DFT results

crystal & symmetry & case & method & remark & result & experimental value \\
\hline
Mn$_{3}$Fe$_{3}$Si$_{2}$ & No. 187 & - & GGA-PBEsol & - & N(E) within ~0.4 eV of E$_{F}$ 1.096 states/eV per atom; degree of spin polarisation around E$_{F}$ -2.55 %; largest on-site spin moment 1.444 μ_B & - \\
IrCoAl$_{2}$ & - & (110)-oriented slab, ≈8 Å thick, Al → Ag substitution at the outermost Al sites & GGA-PBEsol & - & mean NN distance 2.502 angstrom; vertical distance between the top and bottom atoms 7.215 angstrom; substituent–host NN distance in the slab 2.623 angstrom & - \\
Mg$_{6}$Zn$_{6}$S$_{5}$ClSe$_{6}$ & No. 8 & dopants on nearby sites & GGA-PBEsol & - & calculated largest eigenvalue gap in the neighborhood of the Fermi level 1.215 eV; calculated highest occupied to lowest unoccupied eigenvalue gap 0.000 eV & - \\
Hf2S3Se & P3m1 & neutral Se vacancy, 24-atom cell & HSE06 hybrid DFT & - & calculated largest eigenvalue gap in the neighborhood of the Fermi level 1.293 eV; calculated highest occupied to lowest unoccupied eigenvalue gap 0.334 eV; total magnetic moment per cell 0.000 μ_B; largest on-site spin moment 0.001 μ_B & - \\
Nb$_{4}$Se$_{3}$S$_{5}$ & - & 2D sheet & GGA-PBE & - & electron work function 5.81 eV & - \\
Al$_{2}$PAs(11$\bar{2}$0) slab & No. 160 & 17.7 Å thick layer & revTPSS & - & ionization energy 5.54 eV & - \\
CuGaSSe(010) slab & No. 9 & 15.4 Å thick layer & GGA-PBE & - & ionization energy 5.14 eV & - \\
In$_{3}$AlN$_{4}$ & No. 6 & Ga substitutional on Al (Ga$_{\mathrm{Al}}$), on 1 of 4 sublattice sites & GLLB-SC & - & calculated largest eigenvalue gap in the neighborhood of the Fermi level 1.046 eV; calculated highest occupied to lowest unoccupied eigenvalue gap 1.046 eV & - \\
Al5InP4As2 & Cm & - & PBE+D3(BJ) & doubtful: it includes the strain energy of another functional's geometry & formation energy from the elements -0.44 eV/atom & - \\
SrMgF$_{4}$ & No. 36 & - & GGA-PBE & - & lattice parameter along the a axis 3.979 angstrom; b-axis length 14.79 angstrom; lattice parameter c 5.693 angstrom; density 3.727 g/cc; mean NN distance 2.076 angstrom; shortest interatomic distance d$_{min}$ 1.970 angstrom & SrMgF4 (Cmcm): density 3.9 g/cm³ (X-ray density, X-ray powder diffraction) \\
β-GaS & P63/mmc & sheet, 1 layer & r2SCAN+D3(BJ) & - & CBM depth below vacuum 3.69 eV & - \\
SiP & No. 12 & 2D sheet, 2 ML & HSE06@PBE & - & calculated energy gap 1.97 eV & bulk SiP (Cmc21): band gap 1.71 eV \\